formula	symmetry	case	lab value	theory	remark	result
MnPdS₂	No. 166	(112̄0) slab, 6.2 Å thick film	-	PBEsol	-	density of states within about 0.2 eV of the Fermi level 0.580 states/eV per atom; spin polarisation near the Fermi level -32.33 %; largest spin moment on one atom 2.541 μB
TaAlSi	No. 153	(0001) slab, 9.0 Å thick film	-	rev-vdW-DF2	-	density of states within about 0.2 eV of the Fermi level 0.598 states/eV per atom
SnGe₃CSi₇	No. 8	-	-	GFN1-xTB (tight binding)	-	density of states within about 0.4 eV of the Fermi level 0.153 states/eV per atom
NbCr	Pm-3m	neutral Cr vacancy, 32-atom cell, Cr-rich	-	PBEsol	-	formation energy 1.9 eV
orthorhombic AgGaS₂	-	(010) slab, 11.9 Å thick film	-	HISS	-	electron affinity 3.8 eV
NaSr₂Ta₃O₉	No. 164	neutral Ta vacancy (site 1 of 2), 30-atom simulation cell	-	r²SCAN+D3(BJ)	-	density of states within about 0.4 eV of the Fermi level 0.358 states/eV per atom
MoSi	No. 129	neutral interstitial H atom, 32-atom simulation cell	-	r²SCAN+D3(BJ)	-	density of states within about 0.4 eV of the Fermi level 0.333 states/eV per atom
MnFeAl	No. 129	(100) slab, 11.2 Å thick film	-	PBEsol	-	density of states within about 0.2 eV of the Fermi level 0.849 states/eV per atom; spin polarisation near the Fermi level 9.59 %; largest spin moment on one atom 3.186 μB
CaZnO₂	No. 62	(001) slab, 5.3 Å thick film	-	HSE06	-	ionization energy 6.6 eV
LaCu10In	Pmmm	Pt substituting for Cu (site 3 of 5), 1 in 20	-	HSE06	doubtful: it includes the strain energy of another functional's geometry	substitution energy -1.2 eV
Hf₂ZrNbS₈	No. 6	-	-	rev-vdW-DF2	-	calculated band gap 0.0 eV
wolframite-type GaTaO₄	-	P-for-Ga substitution, 1 in every 4 substituted	-	r2SCAN	-	lattice constant a 4.626 Å; lattice constant b 5.640 Å; lattice constant c 5.067 Å; mean distance from the doped site to its 6 nearest neighbours 2.099 Å; change in volume per atom 3.927 %
Mo₃Zn	No. 223	-	-	HISS	-	density of states within about 0.4 eV of the Fermi level 0.467 states/eV per atom
Ta2MnCuPt12	I4/mmm	-	-	PBEsol	-	volume 15 Å³/atom
Ca₂Au₂AsSb	No. 156	neutral Ca vacancy (site 1 of 2), 24-atom supercell, elemental reference states	-	PBEsol	-	formation energy 2.8 eV
MnCoGe	No. 194	(101̄0) slab, 3.5 Å thick film	-	PBEsol	-	surface energy 2.1 J/m2
Nb4Rh5As5	I-4	-	-	r²SCANh	-	calculated widest gap near the Fermi level 1.576 eV; calculated gap between filled and empty levels 1.576 eV
Ba₂La₂CoTe₂O₁₂	No. 148	-	saturation moment per atom 0.1105 μB (powder, in a saturating field, 1.3 K, pulsed-field magnetisation)	PBEsol+SOC	-	net magnetic moment 0.2 μB/atom
Ba4Cu3O6Se	Im-3m	neutral Ar interstitial, 28-atom cell	-	r2SCAN	-	largest shift of a host atom 0.824 Å
ordered In₀.₂₅Al₀.₇₅P	No. 115	Sn-for-In substitution, 1 in every 4 substituted	-	MACE-MPA-0 (machine-learned potential)	-	substitution energy 0.5 eV
TiIrZnGa	No. 216	-	-	PBEsol	-	formation energy -0.5 eV/atom
VNCl₄	No. 2	Si-for-N substitution, 1 in every 6 substituted	-	LC-ωPBE	doubtful: differences from other cells or methods may come from unequal k-meshes, smearings or other settings	largest spin moment on one atom 1.952 μB
Pt₄Ni₃	No. 146	neutral Pt vacancy (site 1 of 2), 28-atom simulation cell	-	PBEsol	-	mean outward shift of the defect site's first shell of neighbours -0.052 Å; largest shift of a host atom 0.079 Å
IrNi₅	No. 38	(010) slab, 7.6 Å thick film	-	PBEsol	-	net magnetic moment 0.6 μB/atom
Zr₂Ti₂CrN₅	No. 107	(110) slab, 8.7 Å thick film	-	r2SCAN	not the ground state	surface energy 1.2 J/m2
Mn₃Sn	No. 194	(0001) slab, 4.2 Å thick film	-	PET-OMat-S (machine-learned potential)	-	surface energy 1.2 J/m2
La3InGe	Fmmm	-	-	PET-MAD-S 1.6 (machine-learned potential)	-	volume 30 Å³/atom
ordered Mg₀.₅Zn₀.₅Se	No. 8	-	-	GW (G₀W₀@PBE)	-	calculated widest gap near the Fermi level 2.993 eV; calculated gap between filled and empty levels 2.993 eV
Sc₅Pd₄Zn	No. 123	-	-	PET-MAD-S 1.6 (machine-learned potential)	without LO-TO splitting	highest zone-center phonon frequency 248 cm-1
RuPdGaAl	No. 47	neutral Ru-on-Al antisite, 32-atom supercell, elemental reference states	-	PET-OMAD-S (machine-learned potential)	-	formation energy 3.1 eV
Cd₆S₅Te	No. 5	(100) slab, 12.6 Å thick film	-	HSE06@PBE	-	ionization energy 6.3 eV
MgP₄	No. 2	As-for-P substitution (4-fold site), 1 in every 24 substituted	-	MACE-MPA-0 (machine-learned potential)	-	substitution energy 0.3 eV